First-principles data

Crystal; Space group; Case; Theory; Remark; Result; experiment
WMoSTe3; P3m1; -; rev-vdW-DF2; -; "lattice constant a 3.436 Å; lattice constant c 13.67 Å; density 8.257 g/cm³; mean distance to the nearest neighbour 2.634 Å"; -
Ni3Sb2PCl; C2; -; rev-vdW-DF2; -; density of states within about 0.4 eV of the Fermi level 0.519 states/eV per atom; -
SnO; -; two-dimensional (2D) nanosheet; LDA; without LO-TO splitting; highest zone-center phonon frequency 586 cm-1; -
alpha-Mg3Bi2; P-3m1; -; PBEsol; -; volume 27.6 Å³/atom; -
MnO2; P4_2nm; -; PBEsol+U; -; "hole mass (harmonic mean over directions) 1.677 m_e; largest spin moment on one atom 3.020 μB"; MnO2 (P42/mnm): ordered moment 2.34 μB (for Mn)
cubic spinel CuCr2O4; -; +0.75% (111) biaxial strain; PBE; -; "lattice constant a 8.394 Å; density 5.201 g/cm³; mean distance to the nearest neighbour 1.990 Å; shortest distance from Cu to its first shell of neighbours 2.017 Å; longest distance from Cu to its first shell of neighbours 2.024 Å; strain normal to the (111) plane -0.699 %"; "unstrained CuCr2O4 (spinel, Fd-3m): a = 8.35 Å; unstrained CuCr2O4 (phase not stated): density 5.4 g/cm³ (tetragonal)"
ordered Mg0.5Zn0.5O; Pmn2_1; -; MACE-MPA-0 (machine-learned potential); -; volume 12.8 Å³/atom; -
Ti5NbC3N3; Cm; uniaxial strain ∥ [100]: -2.4%, transverse dimensions constant; r2SCAN; -; "mean distance to the nearest neighbour 2.102 Å; shortest distance from C to its first shell of neighbours 2.058 Å; longest distance from C to its first shell of neighbours 2.165 Å"; -
ZrGa2-type TiAl2; -; +2% uniaxial deformation along [010]; EAM (force field); without LO-TO splitting; highest zone-center phonon frequency 398 cm-1; -
HfZr3N4; R-3m; -; PW91; -; density of states within about 0.2 eV of the Fermi level 0.309 states/eV per atom; -
TaTi3C4; Pm-3m; -; rVV10; -; bulk modulus 264 GPa; -
cristobalite-type AlPO4; I-4; -; HSE06@PBE; -; calculated smallest direct gap 7.462 eV; -
ordered Ga0.5Al0.5As; F-43m; -; GFN1-xTB (tight binding); -; volume 22.8 Å³/atom; -
Sb; Im-3m; -; r2SCAN; -; density of states within about 0.2 eV of the Fermi level 0.590 states/eV per atom; -
CoPtPdNi; Pm; -; PET-OMat-S (machine-learned potential); -; "shear modulus (Hill average) 85.18 GPa; Young's modulus (Hill average) 218.3 GPa"; -
Sn2SSe; R-3m; -; PBE; doubtful: it includes the strain energy of another functional's geometry; formation energy -0.41 eV/atom; -
TaNbO4; Cmmm; -; MACE-MPA-0 (machine-learned potential); -; "shear modulus (Hill average) 69.32 GPa; Young's modulus (Hill average) 188.7 GPa; Poisson's ratio (Hill average) 0.361; longitudinal speed of sound in a polycrystal 6.439 km/s; transverse speed of sound in a polycrystal 2.999 km/s; elastic Debye temperature 437.6 K"; -
ordered Mg0.5Zn0.5Se; P3m1; -; SevenNet-l3i5+D3(BJ) (machine-learned potential); -; bulk modulus 54 GPa; -
BeZn3S3Se; P3m1; -; PET-OMat-S (machine-learned potential); -; volume 19.6 Å³/atom; -
Li4MgCr3O8; R-3m; -; PBE+U; -; volume 9.1 Å³/atom; -
GaAl2PAs2; P3m1; -3.6% biaxial strain in the (0001) plane, other dimensions held; GW (G0W0 from PBE); -; calculated band gap 1.53 eV; -
TaMoCSi; R3m; +1.6% biaxial strain in the (0001) plane; PBEsol; -; volume 13.5 Å³/atom; -
MgZrTiO5; Amm2; [100], [010] shear strain component = +3%; CHGNet 0.3.0 (machine-learned potential); -; "energy relative to the unstrained cell 1.987 meV/atom; shear stress 1.649 GPa"; -
Sn3Si2; Cm; -1% biaxial strain in the (001) plane; PBEsol; -; "energy relative to the unstrained cell 2.022 meV/atom; mean in-plane stress, positive in tension -1.122 GPa"; -
Bi2NbTe3; P-3m1; -; PBEsol; -; formation energy 0.18 eV/atom; -
Ti2WMoAl12; I4/mmm; at 3 GPa; EAM (force field); doubtful: it relaxed to a cell whose proportions differ from the given one's by over 8%; volume 16.3 Å³/atom; -
Ti2Ni2GaP; R3m; -; r2SCAN; -; volume 14.3 Å³/atom; -
cubic SrSnO3; Pm-3m; -; PET-MAD-S 1.6 (machine-learned potential); -; volume 13.4 Å³/atom; SrSnO3 (Pnma): volume 13.07 Å³/atom (diffraction)
CuAu-ordered In0.5Ga0.5Sb; -; -; PBEsol; without LO-TO splitting; highest zone-center phonon frequency 200 cm-1; -
Pb2HfTiO6; Amm2; -; SevenNet-0 (machine-learned potential); -; "shear modulus (Hill average) 34.11 GPa; Young's modulus (Hill average) 92.66 GPa"; -
LiCuIn2S4; I-4; -; PBE; -; "hole mass (harmonic mean over directions) 0.469 m_e; shear modulus (Hill average) 21.04 GPa; Young's modulus (Hill average) 55.24 GPa; elastic constant C11 63.97 GPa; elastic constant C12 40.26 GPa"; -
ZrPdSn; F-43m; -0.75% (111) biaxial strain; GW (G0W0 from PBE); -; calculated smallest direct gap 1.524 eV; -